MoBe12 (I4/mmm): calculated and measured properties

Band gap. Calculations give 0.00 eV with r2SCAN. Measurements give 0 eV (metallic, no gap).

Lattice constant c. Calculations give 4.199 Å with r2SCAN. Measurements give 4.234 Å, 4.243 Å (tetragonal) and 4.232 Å.

Density. Calculations give 3.11 g/cm³ with r2SCAN. Measurements give 3.03 g/cm³ (X-ray density) and 3 g/cm³ (ceramic, 298 K).

Lattice constant a. Calculations give 7.208 Å with r2SCAN. In the lab it is 7.271 Å, 7.286 Å (tetragonal) and 7.251 Å.